First-principles data

A substitutional Au impurity at the Ga site in chalcopyrite GaCuS2 (1-in-8 replacement) was studied in HSE (remark: doubtful: the run may have ended in a false, metastable or unconverged electronic or spin state), where its calculated largest energy gap near the Fermi level equals 1.697 eV, its calculated energy gap between occupied and unoccupied states equals 0.000 eV, its net spin magnetic moment per cell equals 0.000 Bohr magnetons and its highest spin moment of any atom equals 0.000 Bohr magnetons. Experiment gives undoped GaCuS2 (I-42d) a band gap of 2.35 eV (powder, 295 K, diffuse reflectance).
A neutral As vacancy (site 4 of 5) in B6As5Sb (space group Pm) (48-atom cell) was studied in DFT-LDA (remark: doubtful: the moment doesn't fit the electron count, so bands are partly filled on this k-mesh), where its calculated largest energy gap near the Fermi level equals 0.573 eV and its calculated energy gap between occupied and unoccupied states equals 0.000 eV.
Within HSE, a substitutional S impurity at the O site (5-fold site) in monoclinic NbCrSr2O6 (space group No. 12) (1-in-18 replacement) (remark: not the ground state) is found to have a calculated largest energy gap near the Fermi level of 3.113 eV, a calculated energy gap between occupied and unoccupied states of 3.113 eV, a net spin magnetic moment per cell of 9 Bohr magnetons and a highest spin moment of any atom of 2.575 Bohr magnetons. Experiment gives undoped NbCrSr2O6 (Fm-3m) a band gap of 2.36 eV (diffuse reflectance).
Within HSE, a substitutional Ag impurity at the Cu site in rhombohedral InCuSi2O6 (space group No. 146) (1-in-4 replacement) (remark: doubtful) is found to have a calculated largest energy gap near the Fermi level of 1.939 eV.
A substitutional Cd impurity at the Al site in orthorhombic AlInPAs (space group No. 24) (1-in-8 replacement) was studied in HSE, where its calculated largest energy gap near the Fermi level equals 1.602 eV and its calculated energy gap between occupied and unoccupied states equals 0.000 eV.
Within r²SCAN, SnGeSiO6 (space group P312) is found to have a calculated largest energy gap near the Fermi level of 3.030 eV and a calculated energy gap between occupied and unoccupied states of 3.030 eV.
Within HSE, W substituting for Ca in CaGe2O5 (space group P-1) (1 in 4) (remark: doubtful: the moment doesn't fit the electron count, so bands are partly filled on this k-mesh) is found to have a calculated largest energy gap near the Fermi level of 2.184 eV, a calculated energy gap between occupied and unoccupied states of 0.000 eV, a net spin magnetic moment per cell of 3.25 Bohr magnetons and a highest spin moment of any atom of 1.633 Bohr magnetons.
A substitutional Mn impurity at the Ge site in scheelite-type ZrGeO4 (1-in-4 replacement) was studied in r2SCAN+rVV10, where its calculated largest energy gap near the Fermi level equals 1.767 eV and its calculated energy gap between occupied and unoccupied states equals 1.767 eV.
KCr5Se8 (space group C2/m) was studied in HSE, where its calculated largest energy gap near the Fermi level equals 0.931 eV, its calculated energy gap between occupied and unoccupied states equals 0.931 eV and its highest spin moment of any atom equals 3.160 Bohr magnetons.
A neutral Sn-site vacancy (site 2 of 2) in orthorhombic Sn2Pb3S4Se (space group No. 44) (supercell of 30 atoms) was studied in BEEF-vdW (remark: doubtful), where its calculated largest energy gap near the Fermi level equals 0.458 eV.
A neutral O-site vacancy (2-fold site) in trigonal FeRbS2O8 (space group No. 147) (supercell of 36 atoms) was studied in GGA-PBEsol (remark: not the ground state), where its calculated largest energy gap near the Fermi level equals 0.737 eV and its calculated energy gap between occupied and unoccupied states equals 0.737 eV.
A substitutional Al impurity at the Si site (site 2 of 4) in triclinic ordered Sn0.4Ge0.2Si0.4 (space group No. 1) (1-in-12 replacement) was studied in HSE, where its calculated largest energy gap near the Fermi level equals 0.593 eV and its calculated energy gap between occupied and unoccupied states equals 0.000 eV.
monoclinic AlGa3B4N8 (space group No. 6) was studied in HSE06+D3(BJ), where its calculated largest energy gap near the Fermi level equals 1.674 eV and its calculated energy gap between occupied and unoccupied states equals 1.674 eV.
Within HSE, orthorhombic ordered Mg0.25Zn0.75O (space group No. 63) is found to have a calculated largest energy gap near the Fermi level of 3.188 eV and a calculated energy gap between occupied and unoccupied states of 3.188 eV. Experiment gives Mg0.25Zn0.75O (alloy, P63mc) a band gap of 3.83 eV (film, optical absorption).
A substitutional Cd impurity at the Zn site in ilmenite-type TiZnO3 (space group No. 148) (doped with 25% cadmium) was studied in GGA-PBEsol, where its calculated largest energy gap near the Fermi level equals 3.082 eV and its calculated energy gap between occupied and unoccupied states equals 3.082 eV. Experimentally, undoped TiZnO3 (R-3) has a band gap of 3.06 eV.
A neutral Sn interstitial in ScCuSnS3 (space group P21/m) (36-atom cell) was studied in RS-DDH (remark: doubtful: the cell, or its vacuum, may be too small for this result), where its calculated largest energy gap near the Fermi level equals 0.603 eV and its calculated energy gap between occupied and unoccupied states equals 0.603 eV.